GeO8SiSn2 in I-4; rigid-ion Morse (force field); C11 297.8 GPa; C12 320.2 GPa; C13 83.34 GPa; C33 161.3 GPa; C44 30.88 GPa
C3TaTi2 in Immm; GGA-PBE; E_form -0.87 eV/atom
anatase-type ZrO2 in I41/amd; CHGNet 0.3.0 (machine-learned potential); volume per atom 14.9 A^3/atom [experiment: ZrO2 (P21/c): volume = 11.74 Å³/atom (diffraction)]
Bi3ClO4PSb in Cm, (001) biaxial strain, ε = +1.2%; GGA-PBE; longest Bi bond length in the first coordination shell 2.370 Å; out-of-plane strain normal to (001) -0.756 %
CoNiSi4 in P4/mmm, -0.75% uniaxial strain along [100]; SevenNet-0 (machine-learned potential); volume per atom 13.1 A^3/atom
GeO8Si3 in C2, +1.2% strain applied along the [010] axis; GGA-PBEsol; elastic strain energy 0.086 meV/atom; uniaxial stress (+ tensile, − compressive) 0.550 GPa
O6Pb2SnTi in P4/mmm; GGA-PBEsol; volume per atom 12.8 A^3/atom
S5TeZn6 in P3m1; LAK (remark: doubtful: it includes the strain energy of another functional's geometry); E_form -0.96 eV/atom
NbHfGa6 in C2/m, on the lattice of NbVGa6; GGA-PBEsol; DOS within ~0.2 eV of E_F 0.213 states/eV per atom
Cs2F7Ni2Rb in I4/mmm; r2SCAN meta-GGA; largest local magnetic moment (spin contribution) 1.740 μB
C7GeSi8 in Pm, under uniaxial strain of +1.5% in the [010] direction, other dimensions fixed; PET-OMAD-S (machine-learned potential); elastic strain energy 2.899 meV/atom; uniaxial stress (+ tensile, − compressive) 5.365 GPa
As4Li7V in C2/c; GGA-PBE; a-axis lattice constant 13.35 Å; b-axis length 6.048 Å; cell length c 11.98 Å; β (conventional cell) 116.7 deg